DFT results

When IBr [P21/c] is calculated with HSE06+D3(BJ) (remark: doubtful: it relaxed to a cell whose proportions differ from the given one's by over 8%), the calculated smallest direct gap is 2.760 eV.
When hexagonal AgSrSb [#194] is calculated with DFT-HSE06, the calculated smallest direct gap is 1.108 eV.
When rhombohedral BaB2PbO6 [#148] (+3% isotropic strain within the (10-10) plane) is calculated with DD-r²SCANH, the calculated smallest direct gap is 5.175 eV.
We ran DFT-HSE06 on orthorhombic BaSeBr [#71] and found that its calculated smallest direct gap is 2.907 eV.
We ran DFT-HSE06 on trigonal SnTlYI6 [#149] (using the YTlGeI6 cell parameters) and found that its calculated smallest direct gap is 3.428 eV.
When hexagonal TlYSe2 [#194] ((0001) plane strained biaxially by +2%, remaining dimensions unchanged) is calculated with DFT-r2SCAN, the calculated smallest direct gap is 2.548 eV.
When orthorhombic BN (boron nitride) [#42] is calculated with DFT-HSE06, the calculated smallest direct gap is 5.938 eV. Experimentally, BN (hexagonal (h-BN), P63/mmc) has a smallest direct gap of 6.4 eV (film, 300 K, photocurrent spectroscopy).
When cubic TaScBa2O6 [#225] (using the Ba2FeTaO6 cell parameters) is calculated with DFT-HSE06, the calculated smallest direct gap is 4.799 eV. Measurements on unstrained TaScBa2O6 (Fm-3m) find a band gap of 4.66 eV (powder, diffuse reflectance).
We ran DFT-HSE06 on rhombohedral ordered In0.5Al0.5P [#160] (+2% isotropic strain within the (11-20) plane) and found that its calculated smallest direct gap is 1.896 eV. In the lab, In0.5Al0.5P (alloy, F-43m) shows a smallest direct gap of 2.69 eV (film, 5 K).
We ran GLLB-SC on trigonal AlBNP [#156] (+1.5% isotropic strain within the (0001) plane) and found that its calculated smallest direct gap is 2.178 eV.
We ran DD-RSH-CAM on tetragonal Li4OBr2 [#139] and found that its calculated smallest direct gap is 7.837 eV.
We ran DFT-HSE06 on monoclinic Cu2BeBrCl3 [#8] (-2.4% isotropic strain within the (010) plane) and found that its calculated smallest direct gap is 3.883 eV, its energy relative to the unstrained cell is 4.055 meV/atom and its mean in-plane stress, positive in tension is -1.217 GPa.
We ran DSH on trigonal GaSiO3 [#162] (applied [0001]–[11-20] shear of +2.25%) and found that its calculated smallest direct gap is 6.976 eV.
We ran B3LYP on rhombohedral WBaF6 [#166] (remark: doubtful: a missing or small moment may come from starting with too little spin, or none) and found that its calculated smallest direct gap is 1.881 eV.
We ran DD-r²SCANH on Cs4SiGeS6 [Cm] (at 8 GPa) and found that its calculated smallest direct gap is 4.698 eV.
We ran PBEsol+D3(BJ) on trigonal Al4GaInP6 [#156] and found that its calculated smallest direct gap is 1.245 eV.
When orthorhombic AlInPSb [#25] is calculated with DFT-HSE06, the calculated smallest direct gap is 0.930 eV.
When orthorhombic B3P2Sb [#44] is calculated with DFT-HSE06, the calculated smallest direct gap is 1.458 eV.
We ran r²SCAN0 on NaLi2YP2 [P-3m1] and found that its calculated smallest direct gap is 2.989 eV.
We ran HISS+SOC on monoclinic SnThK2S4 [#10] and found that its calculated smallest direct gap is 2.378 eV and its hole mass (harmonic mean over directions) is 0.545 m_e.
We ran GW (G0W0 from r²SCAN) on hexagonal ZnTe (zinc telluride) [#181] (uniaxial strain ε = -2.4% along [1-100]) and found that its calculated smallest direct gap is 1.598 eV. When unstrained ZnTe (cubic, F-43m) is measured, the band gap is 2.26 eV (300 K).
When CdP2 [I4122] (on the lattice of CdAs2) is calculated with vdW-DF-cx, the calculated smallest direct gap is 0.916 eV. Experiment gives unstrained CdP2 (P43212) a band gap of 2.06 eV (single crystal, 300 K).
When rhombohedral CdCaO2 [#166] is calculated with DFT-HSE06, the calculated smallest direct gap is 3.838 eV and the hole mass (harmonic mean over directions) is 0.785 m_e. When Cd0.5Ca0.5O (alloy, Fm-3m) is measured, the optical gap is 2.83 eV.
We ran DFT-r2SCAN on rhombohedral ordered AlP0.5Sb0.5 [#160] (at 2 GPa) and found that its calculated smallest direct gap is 0.918 eV.
We ran ωB97X on monoclinic Ag3CuNa2Cl6 [#5] (-2.4% isotropic strain within the (100) plane) and found that its calculated smallest direct gap is 7.447 eV.
When monoclinic NbTaY2Se8 [#5] is calculated with DFT-HSE06, the calculated smallest direct gap is 0.774 eV.
We ran SG4 on tetragonal Ti2ZrGeO8 [#82] and found that its calculated smallest direct gap is 2.449 eV.
When trigonal Zn3Hg3Se5Te [#156] is calculated with B3PW91, the calculated smallest direct gap is 0.874 eV.
We ran HISS on trigonal PtZr2S2Se4 [#156] and found that its calculated smallest direct gap is 1.800 eV.
We ran HSE12s on monoclinic C2ZnN2S2 [#14] and found that its calculated smallest direct gap is 4.404 eV.
When KAgO2 [C2/c] is calculated with GW (G0W0 from r²SCAN), the calculated smallest direct gap is 3.833 eV.
We ran SCAN0 on wurtzite beryllium monosulfide [#186] ((11-20) plane strained biaxially by +1.5%, remaining dimensions unchanged) and found that its calculated smallest direct gap is 7.275 eV, its energy relative to the unstrained cell is 5.109 meV/atom and its mean in-plane stress, positive in tension is 3.699 GPa.